{"formula": "SrRuF6", "sg": "C2", "xc": "DFT-r2SCAN", "maximum phonon wavenumber [1/cm]": 669, "highest LO phonon frequency at Γ [1/cm]": 669, "arithmetic mean of the phonon frequencies [1/cm]": 271, "T_D derived from the average phonon frequency [K]": 519, "largest gap in the vibrational density of states (VDOS) [1/cm]": 151, "phonon zero-point energy E_ZP [meV/atom]": 50.3}
{"formula": "MnScInS4", "sg": "Imma", "xc": "DFT-r2SCAN", "remark": "may be too low, without LO-TO splitting", "maximum phonon wavenumber [1/cm]": 381}
{"formula": "indium monosulfide (InS)", "sg": "P63/mmc", "xc": "r2SCAN+rVV10", "maximum phonon wavenumber [1/cm]": 325, "highest LO phonon frequency at Γ [1/cm]": 316, "arithmetic mean of the phonon frequencies [1/cm]": 183, "T_D derived from the average phonon frequency [K]": 351, "largest gap in the vibrational density of states (VDOS) [1/cm]": 91, "phonon zero-point energy E_ZP [meV/atom]": 34.1}
{"formula": "Gd2Si2O7", "sg": "P21/c", "xc": "DFT-r2SCAN", "maximum phonon wavenumber [1/cm]": 1126, "highest LO phonon frequency at Γ [1/cm]": 1126, "arithmetic mean of the phonon frequencies [1/cm]": 435, "T_D derived from the average phonon frequency [K]": 835, "largest gap in the vibrational density of states (VDOS) [1/cm]": 167, "phonon zero-point energy E_ZP [meV/atom]": 80.9}
{"formula": "Na4VO4(OH)", "sg": "Pnma", "xc": "DFT-r2SCAN", "maximum phonon wavenumber [1/cm]": 3777, "arithmetic mean of the phonon frequencies [1/cm]": 429, "T_D derived from the average phonon frequency [K]": 824, "largest gap in the vibrational density of states (VDOS) [1/cm]": 2852, "phonon zero-point energy E_ZP [meV/atom]": 79.8, "specific heat c_v at 298 K [J/(g K)]": 0.946}
{"formula": "CaB4O7", "sg": "Pmn21", "xc": "DFT-r2SCAN", "maximum phonon wavenumber [1/cm]": 1345, "highest LO phonon frequency at Γ [1/cm]": 1345, "arithmetic mean of the phonon frequencies [1/cm]": 655, "T_D derived from the average phonon frequency [K]": 1257, "largest gap in the vibrational density of states (VDOS) [1/cm]": 0, "phonon zero-point energy E_ZP [meV/atom]": 121.9}
{"formula": "chalcopyrite AIS", "sg": "I-42d", "xc": "DFT-r2SCAN", "maximum phonon wavenumber [1/cm]": 344, "highest LO phonon frequency at Γ [1/cm]": 344, "arithmetic mean of the phonon frequencies [1/cm]": 171, "T_D derived from the average phonon frequency [K]": 328, "largest gap in the vibrational density of states (VDOS) [1/cm]": 52, "phonon zero-point energy E_ZP [meV/atom]": 31.8, "observed": "Debye temperature 201 K (chalcopyrite)"}
{"formula": "CeTi2O6", "sg": "C2/c", "xc": "DFT-r2SCAN", "maximum phonon wavenumber [1/cm]": 776, "highest LO phonon frequency at Γ [1/cm]": 776, "arithmetic mean of the phonon frequencies [1/cm]": 356, "T_D derived from the average phonon frequency [K]": 684, "largest gap in the vibrational density of states (VDOS) [1/cm]": 39, "phonon zero-point energy E_ZP [meV/atom]": 66.3}
{"formula": "cobalt metasilicate (CoSiO3)", "sg": "Pbca", "xc": "r2SCAN+U", "maximum phonon wavenumber [1/cm]": 1112, "highest LO phonon frequency at Γ [1/cm]": 1112, "arithmetic mean of the phonon frequencies [1/cm]": 465, "T_D derived from the average phonon frequency [K]": 892, "largest gap in the vibrational density of states (VDOS) [1/cm]": 110, "phonon zero-point energy E_ZP [meV/atom]": 86.5}
{"formula": "CaPdTe", "sg": "P63/mmc", "xc": "DFT-r2SCAN", "remark": "has imaginary modes; may be too low, without LO-TO splitting", "maximum phonon wavenumber [1/cm]": 226}
{"formula": "Mg4As2O", "sg": "I4/mmm", "xc": "DFT-r2SCAN", "maximum phonon wavenumber [1/cm]": 560, "highest LO phonon frequency at Γ [1/cm]": 560, "arithmetic mean of the phonon frequencies [1/cm]": 230, "T_D derived from the average phonon frequency [K]": 441, "largest gap in the vibrational density of states (VDOS) [1/cm]": 0, "phonon zero-point energy E_ZP [meV/atom]": 42.8}
{"formula": "FeTa2S6", "sg": "Cm", "xc": "r2SCAN+rVV10", "maximum phonon wavenumber [1/cm]": 414, "arithmetic mean of the phonon frequencies [1/cm]": 266, "T_D derived from the average phonon frequency [K]": 510, "largest gap in the vibrational density of states (VDOS) [1/cm]": 41, "phonon zero-point energy E_ZP [meV/atom]": 49.5, "specific heat c_v at 298 K [J/(g K)]": 0.316}
{"formula": "rock salt magnesium telluride", "xc": "r2SCAN+rVV10", "maximum phonon wavenumber [1/cm]": 286, "highest LO phonon frequency at Γ [1/cm]": 258, "arithmetic mean of the phonon frequencies [1/cm]": 132, "T_D derived from the average phonon frequency [K]": 254, "largest gap in the vibrational density of states (VDOS) [1/cm]": 25, "phonon zero-point energy E_ZP [meV/atom]": 24.6, "observed": "MgTe (phase not stated): zone-centre LO phonon 292 cm⁻¹ (300 K, Raman spectroscopy)"}
{"formula": "CaMg2(PO4)2", "sg": "P-3", "xc": "DFT-r2SCAN", "maximum phonon wavenumber [1/cm]": 1267, "highest LO phonon frequency at Γ [1/cm]": 1267, "arithmetic mean of the phonon frequencies [1/cm]": 482, "T_D derived from the average phonon frequency [K]": 925, "largest gap in the vibrational density of states (VDOS) [1/cm]": 277, "phonon zero-point energy E_ZP [meV/atom]": 89.6}
{"formula": "Na4HgP2", "sg": "R-3m", "xc": "r2SCAN+rVV10", "maximum phonon wavenumber [1/cm]": 377, "highest LO phonon frequency at Γ [1/cm]": 377, "arithmetic mean of the phonon frequencies [1/cm]": 158, "T_D derived from the average phonon frequency [K]": 303, "largest gap in the vibrational density of states (VDOS) [1/cm]": 76, "phonon zero-point energy E_ZP [meV/atom]": 29.3}
{"formula": "Ra3TiS5", "sg": "I4/mcm", "xc": "r2SCAN+rVV10", "maximum phonon wavenumber [1/cm]": 490, "highest LO phonon frequency at Γ [1/cm]": 490, "arithmetic mean of the phonon frequencies [1/cm]": 164, "T_D derived from the average phonon frequency [K]": 315, "largest gap in the vibrational density of states (VDOS) [1/cm]": 181, "phonon zero-point energy E_ZP [meV/atom]": 30.6}
{"formula": "La3Pt4", "sg": "R-3", "xc": "DFT-r2SCAN", "maximum phonon wavenumber [1/cm]": 147, "arithmetic mean of the phonon frequencies [1/cm]": 81, "T_D derived from the average phonon frequency [K]": 155, "largest gap in the vibrational density of states (VDOS) [1/cm]": 0, "phonon zero-point energy E_ZP [meV/atom]": 15.0, "specific heat c_v at 298 K [J/(g K)]": 0.144, "observed": "Debye temperature 178 K (with under 20% LaPt₂ impurity, from the heat capacity, on a polycrystal)"}
{"formula": "MnBO3", "sg": "C2/c", "xc": "r2SCAN+U", "maximum phonon wavenumber [1/cm]": 1320, "highest LO phonon frequency at Γ [1/cm]": 1316, "arithmetic mean of the phonon frequencies [1/cm]": 542, "T_D derived from the average phonon frequency [K]": 1040, "largest gap in the vibrational density of states (VDOS) [1/cm]": 244, "phonon zero-point energy E_ZP [meV/atom]": 100.8}
{"formula": "SrAl2P2", "sg": "P63/mmc", "xc": "DFT-r2SCAN", "maximum phonon wavenumber [1/cm]": 442, "arithmetic mean of the phonon frequencies [1/cm]": 240, "T_D derived from the average phonon frequency [K]": 460, "largest gap in the vibrational density of states (VDOS) [1/cm]": 0, "phonon zero-point energy E_ZP [meV/atom]": 44.6, "specific heat c_v at 298 K [J/(g K)]": 0.540}
{"formula": "MgHg2S3", "sg": "Cmc21", "xc": "r2SCAN+rVV10", "maximum phonon wavenumber [1/cm]": 379, "highest LO phonon frequency at Γ [1/cm]": 379, "arithmetic mean of the phonon frequencies [1/cm]": 182, "T_D derived from the average phonon frequency [K]": 349, "largest gap in the vibrational density of states (VDOS) [1/cm]": 38, "phonon zero-point energy E_ZP [meV/atom]": 33.8}
{"formula": "scheelite-type yttrium orthovanadate", "xc": "DFT-r2SCAN", "maximum phonon wavenumber [1/cm]": 920, "highest LO phonon frequency at Γ [1/cm]": 920, "arithmetic mean of the phonon frequencies [1/cm]": 391, "T_D derived from the average phonon frequency [K]": 750, "largest gap in the vibrational density of states (VDOS) [1/cm]": 229, "phonon zero-point energy E_ZP [meV/atom]": 72.7}
{"formula": "half-Heusler YAuSn", "sg": "F-43m", "xc": "DFT-r2SCAN", "remark": "may be too low, without LO-TO splitting", "maximum phonon wavenumber [1/cm]": 186}
{"formula": "Fe2V(PO4)3", "sg": "C2/c", "xc": "r2SCAN+U", "maximum phonon wavenumber [1/cm]": 1272, "highest LO phonon frequency at Γ [1/cm]": 1272, "arithmetic mean of the phonon frequencies [1/cm]": 490, "T_D derived from the average phonon frequency [K]": 940, "largest gap in the vibrational density of states (VDOS) [1/cm]": 177, "phonon zero-point energy E_ZP [meV/atom]": 91.1}
{"formula": "Mg2HfZrN4", "sg": "P2/m", "xc": "DFT-r2SCAN", "maximum phonon wavenumber [1/cm]": 682, "highest LO phonon frequency at Γ [1/cm]": 676, "arithmetic mean of the phonon frequencies [1/cm]": 366, "T_D derived from the average phonon frequency [K]": 702, "largest gap in the vibrational density of states (VDOS) [1/cm]": 0, "phonon zero-point energy E_ZP [meV/atom]": 68.0}